[GGA-PBEsol] antifluorite Li2Se, at 6 GPa: harmonic mean of the directional hole effective masses = 0.522 m0
[WC] CsAu in Pm-3m, -2.4% biaxial strain in the (110) plane: harmonic mean of the directional hole effective masses = 0.095 m0
[SevenNet-0 (machine-learned potential)] Hg2ZnTe3 in P3m1: formation energy from the elements = -0.28 eV/atom
[LAK] CdTe, at 1.5 GPa: atomic volume = 36.1 Å3/atom; vs measured: CdTe (F-43m) at ambient pressure: volume 34.01 Å³/atom (diffraction)
[GGA-PBEsol] ScGa2AlN4 in P-4m2: bulk modulus B_0 = 177 GPa
[rev-vdW-DF2] antiperovskite Sc3InC: atomic volume = 18.6 Å3/atom
[WC+SOC] rock-salt LuN: DOS within ~0.2 eV of E_F = 0.046 states/eV per atom
[PBEsol on HSE06 bands + SOC] GaSb, -3.6% biaxial strain in the (001) plane: isotropic average of the electron mobility at room temperature = 1308 cm2/V·s, 300 K electron mobility averaged within the strain plane = 1256 cm2/V·s, electron mobility perpendicular to the strained plane at room temperature = 1413 cm2/V·s, orientation-averaged mobility of holes at room temperature = 5769 cm2/V·s, mean mobility of holes parallel to the strained plane at room temperature = 7115 cm2/V·s, μ_p normal to the strained plane at room temperature = 3077 cm2/V·s; vs measured: unstrained GaSb (F-43m): electron mobility 3000 cm²/(V s) (300 K, handbook's upper value for pure samples); unstrained GaSb (zincblende, F-43m): hole mobility 1000 cm²/(V s)
[DFT-LDA] SrCaPd4P4 in Cmmm: formation energy from the elements = -0.93 eV/atom
[GGA-PBEsol] W2CoNi in Pmmm: Poisson's ratio ν_H in the Hill approximation = 0.304, longitudinal sound velocity v_l (polycrystalline) = 5.489 km s⁻¹, aggregate shear-wave velocity V_S = 2.911 km s⁻¹, Debye temperature from elastic wave velocities = 413.8 K
[GGA-PBE] RuPd3 in Pm-3m: bulk modulus B_0 = 201 GPa
[DFT-LDA] B2 PdCu in Pm-3m, +2% uniaxial strain along [110]: mean magnitude of the group velocity on the Fermi surface = 3.672 10⁵ m/s, ΔE vs. the undeformed cell = 2.392 meV/atom, uniaxial stress (+ tensile, − compressive) = 2.959 GPa
[GGA-PBEsol] 2H-SiC in P63mc (remark: without LO-TO splitting): highest-frequency Γ mode without LO–TO splitting = 826 1/cm; vs measured: SiC (3C (zinc blende), F-43m): highest zone-centre phonon 797.5 cm⁻¹ (292 K, FTIR reflectance)
[MS2] B2 RuAl in Pm-3m, at 12 GPa: atomic volume = 12.6 Å3/atom; vs measured: RuAl (Pm-3m) at ambient pressure: volume 13.39 Å³/atom (diffraction)
[MACE-MPA-0 (machine-learned potential)] zinc-blende BP in F-43m, -3% uniaxial strain along [111], other dimensions held: ΔE vs. the undeformed cell = 11.78 meV/atom, uniaxial stress (+ tensile, − compressive) = -10.92 GPa
[GGA-PBEsol] CaAl2Ge2 in P-3m1: bulk resistivity × MFP, c direction = 92.83 10⁻¹⁶ Ω m²